3R-AgAlO2, at 3 GPa; r²SCAN; lattice parameter along the a axis: 2.861 angstrom; c lattice constant: 18.31 angstrom; ρ: 6.404 g cm⁻³; mean nearest-neighbour distance: 1.955 angstrom; smallest first-neighbour distance of aluminum: 1.907 angstrom; first-shell Al bond distance (max.): 1.907 angstrom [measured: AgAlO2 (3-layer polytype, R-3m) at ambient pressure: a = 2.89, c = 18.27 Å (powder)]
Si4Ti3Zr (space group Pm, No. 6); r²SCAN+SOC; cell volume per atom: 15.5 Å³/atom
O5V2 (space group P-1, No. 2), uniaxial strain ∥ [100]: -1%; PET-OMat-S+D3(BJ) (machine-learned potential) (remark: without LO-TO splitting); maximum zone-center phonon frequency (no LO-TO splitting): 973 cm^-1 [measured: unstrained O5V2 (layered O5V2 (PDF 41-1426), Pmmn): highest zone-centre phonon = 996 cm⁻¹ (powder, operando Raman spectroscopy)]
PdV (space group P4/nmm, No. 129), lattice fixed to that of TaPd; HSE06; calculated band gap: 0.00 eV
BaCu2Al3 (space group P6/mmm); LDA; E_form: -0.26 eV/atom
WAl2 (space group Cmcm), at 1.5 GPa; r²SCAN+rVV10+SOC; DOS within ~0.2 eV of E_F: 0.244 states/eV per atom
GeO6SnTi (space group P312, No. 149); PBEsol; cell volume per atom: 10.5 Å³/atom
Al2Ga3N4P (space group R3m, No. 160); HISS; DOS within ~0.2 eV of E_F: 0.020 states/eV per atom
Cd5MgS3Se3 (space group P3m1, No. 156); MS2; CBM effective mass: 0.15 m_0
Hf2InN (space group P63/mmc, No. 194); PET-OMat-S (machine-learned potential); E_form: -1.05 eV/atom
AlGa5N2P4 (space group P3m1, No. 156), (11-20) biaxial strain, ε = -1.6%; r²SCAN; lowest ω_opt(Γ) (< 0 if imaginary): 52.34 cm^-1
Al2AuNb (space group P4/mmm, No. 123), (100) biaxial strain, ε = +2%; optB88-vdW; cell volume per atom: 16.7 Å³/atom
Pb2SSc2Te4 (space group R3m, No. 160); rVV10; K_0: 30 GPa
Ge5Se5SnTe (space group P3m1, No. 156); r²SCAN+SOC; cell volume per atom: 25.2 Å³/atom
BrClK2 (space group Cmmm, No. 65); DD-r²SCANH; calculated band gap: 8.20 eV
Al6As4InSb3 (space group C2/m, No. 12); SOGGA; E_form: -0.08 eV/atom
HNPb2 (space group P-3m1, No. 164); r²SCAN; lowest ω_opt(Γ) (< 0 if imaginary): -291.4 cm^-1
HfLiSc2 (space group P4/mmm, No. 123); HSE06; elastic constant C13: 27.17 GPa; elastic constant C33: 44.67 GPa; elastic constant C44: 23.10 GPa; VRH Poisson's ratio: 0.290; longitudinal acoustic velocity (polycrystalline average): 3.711 km s⁻¹; transverse sound velocity v_t of the polycrystalline aggregate: 2.017 km s⁻¹
AgCa10Cu (space group I4/mmm, No. 139), (110) biaxial strain, ε = -2.4%; r²SCAN (remark: without LO-TO splitting); maximum zone-center phonon frequency (no LO-TO splitting): 193 cm^-1
AsNbP3Ta (space group Cm, No. 8); PBEsol (remark: without LO-TO splitting); maximum zone-center phonon frequency (no LO-TO splitting): 392 cm^-1
OsSb4 (space group C2221); PBEsol (remark: without LO-TO splitting); maximum zone-center phonon frequency (no LO-TO splitting): 214 cm^-1
BaSrTe2 (space group R3m, No. 160); PBEsol; cell volume per atom: 39.0 Å³/atom
Nb5W (space group C2/m, No. 12); LDA (VWN); DOS within ~0.2 eV of E_F: 1.221 states/eV per atom
Ag3Ni2Pd5 (space group Pm, No. 6); LDA; net spin moment: 0.16 μB/atom